Calculated properties

compound  space group  system  theory  remark  result  measured
Ir11Ni  P-6m2  -  DFT (PBE)  -  enthalpy of formation 0.07 eV/atom  -
V4AlTe8  F-43m  -  DFT (PBE)  -  largest local magnetic moment (spin contribution) 1.743 μB  -
Sc4Al3N7  C2/m  -  DFT (PBEsol)  -  atomic volume 10.0 Å3/atom  -
CaMgHfGe2  Cmmm  (001) in-plane biaxial strain of -2%  MACE-MPA-0 (machine-learned potential)  -  atomic volume 20.4 Å3/atom  -
La2Ir2Ga3Sb3  Cm  (001) in-plane biaxial strain of -1%  DFT (PBE)  -  lattice parameter a 11.53 Å; lattice constant b 4.598 Å; c 9.365 Å; density 8.899 g/cc; mean nearest-neighbour distance 2.656 Å; minimum distance from Ir to its nearest neighbors 2.428 Å  -
WTi3Si4  Pmm2  -  DFT (PBE)  -  enthalpy of formation -0.39 eV/atom  -
sinoite (Si2N2O)  -  +2% uniaxial deformation along [100]  HSE06 hybrid DFT  -  calculated minimum direct band gap 6.258 eV  -
zinc blende InP  F-43m  (001) in-plane biaxial strain of -0.5%  GFN1-xTB (tight binding)  -  atomic volume 26.6 Å3/atom  unstrained InP (F-43m): volume 25.27 Å³/atom (diffraction)
GaB2PAs2  P3m1  -  HSE06 hybrid DFT  -  calculated minimum direct band gap 2.140 eV  -
CaAgZn  C2/m  (001) in-plane biaxial strain of +0.75%  WC  -  atomic volume 21.3 Å3/atom  -
GeSe  -  2D form  DFT (PBEsol)  -  lattice parameter a 3.940 Å; lattice constant b 4.069 Å; mean nearest-neighbour distance 2.505 Å; thickness between the outermost atoms 2.651 Å; minimum distance from Se to its nearest neighbors 2.505 Å; longest center-to-vertex distance in the Se coordination polyhedron 2.667 Å  -
LuNbO4  P-4m2  at 20 GPa  GW (G0W0 from PBE)  doubtful: the step to a band edge, which was taken from another method's bands, may not hold here  calculated minimum direct band gap 1.088 eV  -
YInGa2O6  P-3m1  -  DFT (PBEsol)  -  me* 0.29 m₀  -
In4GaPAs4  R3m  +2.4% uniaxial deformation along [0001]  DFT (PBEsol)  -  atomic volume 26.9 Å3/atom  -
WSSe  -  2D form, uniaxial ΔL/L0 = +2% along the in-plane direction orthogonal to a shortest lattice vector  RPBE  -  electron affinity χ 3.60 eV  -
CaGa2Se4  I-4  -  DFT-LDA  -  modulus of rigidity (Hill average) 17.12 GPa; Young's modulus (Voigt–Reuss–Hill average) 43.78 GPa; elastic tensor component C11 77.89 GPa; elastic tensor component C12 21.88 GPa; elastic tensor component C13 24.90 GPa  -
Ti3SnO8  C2/m  (001) in-plane biaxial strain of +1.2%  GFN1-xTB (tight binding)  -  me* 1.04 m₀  -
rock salt ZrN  Fm-3m  +3% uniaxial deformation along [111]  WC  -  density of states N(E) averaged over approximately EF ± 0.2 eV 0.327 states/eV per atom; mean Fermi speed 9.949 10⁵ m/s  -
Y2PdInSi4  P4/mmm  -  DFT (PBEsol)  -  density of states N(E) averaged over approximately EF ± 0.2 eV 0.460 states/eV per atom  -
NbZr2O6  I4/mmm  (110) in-plane biaxial strain of +1.2%  PET-OMat-S (machine-learned potential)  -  energy relative to the unstrained structure 4.942 meV per atom; direction-averaged in-plane stress σip (positive for tension) 6.101 GPa  -
In2GaAl3N6  Cm  -  DFT (PBEsol)  -  me* 0.20 m₀  -
w-BN  -  -  PET-OMat-S (machine-learned potential)  -  elastic tensor component C44 320.7 GPa; Poisson's ratio (Hill) 0.113; theoretical Vickers hardness (Hv, empirical model) 56.81 GPa; isotropic aggregate VP 15.79 km s⁻¹; polycrystalline transverse sound velocity 10.44 km s⁻¹; elastic-constant Debye temperature TD 1875 K  Knoop hardness 3400 kgf/mm² (wurtzite), longitudinal speed of sound 16000 m/s, or 16 km/s (wurtzite, orientational average, inelastic X-ray scattering), transverse speed of sound 11450 m/s (wurtzite, orientational average, inelastic X-ray scattering), Debye temperature 1460 K (w-BN (wurtzite)); BN (F-43m): Poisson's ratio 0.12 (single crystal, dense-aggregate value from single-crystal elastic constants)
Ba2NiVO6  P4/mmm  -  CHGNet 0.3.0 (machine-learned potential)  -  K0 119 GPa  -
ordered Sn0.875Si0.125  Cm  (001) in-plane biaxial strain of -0.75%  r²SCAN+D3(BJ)  -  density of states N(E) averaged over approximately EF ± 0.2 eV 0.040 states/eV per atom  -